compound  space group  case  functional  remark  volume per atom [Å3/atom]  measured
orthorhombic GeSSe  I2₁2₁2₁  -  HSE06  -  26.6  -
cubic zirconium monosilicide (ZrSi)  Pm3̄m  -  r2SCAN  -  18.2  ZrSi (Cmcm): volume 17.49 Å³/atom (diffraction)
MnPd2PtO6  Cmmm  -  HSE06  -  11.1  -
tetragonal NaAuAl₂Se₄  I4̄  -  r2SCAN  -  25.2  -
orthorhombic Sr₂IrRuFe₂Pb₄  C222  -  PBEsol  -  23.1  -
trigonal Ba₂PbS₃  P3̄m1  -  PBEsol  -  29.8  -
monoclinic CuGaI₄  C2  -  PBEsol  -  35.5  CuGaI4 (I-4): volume 35.91 Å³/atom (diffraction)
trigonal Rb₂LiIrI₆  P3̄m1  pressure: 2 GPa  PBEsol  -  32.6  -
tetragonal PtPd  I4₁/amd  -  r2SCAN  -  15.1  -
tetragonal ZrPd₂Au  I4/mmm  pressure: 20 GPa  HISS+SOC  -  15.2  -
tetragonal Mg₃Zn₂Sn  P4/mmm  -  r²SCAN+rVV10  -  19.2  -
tetragonal Nb₂MoZn  P4/mmm  -1.5% [110] uniaxial strain  HSE06  -  16.3  -
tetragonal LiNi₂P₂  I4/mmm  -  PBEsol  -  12.6  volume 13.04 Å³/atom (diffraction)
Ta2WVC4  Amm2  -  PET-OMat-S (machine-learned potential)  -  10.8  -
Si5GeSn4  I-4m2  at 2 GPa  HSE06  -  25.2  -
IrPdCuAl  F-43m  -  HSE06  -  13.3  -
trigonal RbMgAsBr₆  P312  -  BEEF-vdW  -  36.5  -
tetragonal TiRuNiAl  P4mm  -  PBEsol  -  13.1  -
tetragonal BaLuO₂Cl  P4mm  -  BLYP  -  23.8  -
tetragonal BeHg₃S₄  I4̄2m  (001) plane strained biaxially by +1%  r2SCAN  -  22.5  -
cubic Ca₃Mg  Pm3̄m  -  r²SCAN+SOC  -  36.9  -
cubic V₂WTi  Fm3̄m  pressure: 3 GPa  SevenNet-0 (machine-learned potential)  -  14.6  -
2H-gallium arsenide  -  -  LDA  -  22.3  GaAs (F-43m): volume 22.59 Å³/atom (diffraction)
rhombohedral SrBi₂ZrO₆  R3  -  TM  -  15.6  -
MnCo2Pd  P4mm  -  AM05  -  12.2  -
chalcopyrite ZnGeAs2  I-42d  at 2 GPa  PET-MAD-S 1.6+D3(BJ) (machine-learned potential)  -  21.6  ZnGeAs2 (I-42d) at ambient pressure: volume 22.40 Å³/atom (diffraction)
tetragonal Pd₅InSb  P4/mmm  -  PBEsol  -  16.9  -
Pt3Ni2Au  P4/mmm  at 10 GPa  HSE06  doubtful  13.9  -
D019 MoCo₃  P6₃/mmc  -  HSE12s  doubtful  14.6  volume 11.69 Å³/atom (diffraction)
tetragonal Re₂Al  I4/mmm  -  PBEsol  -  14.1  -
monoclinic Sn₅GeSi₃C  Cm  (001) plane strained biaxially by -3%  PET-OMat-S (machine-learned potential)  -  24.7  -
monoclinic La₆N₂Se₃S  C2  -  HSE06  -  24.2  -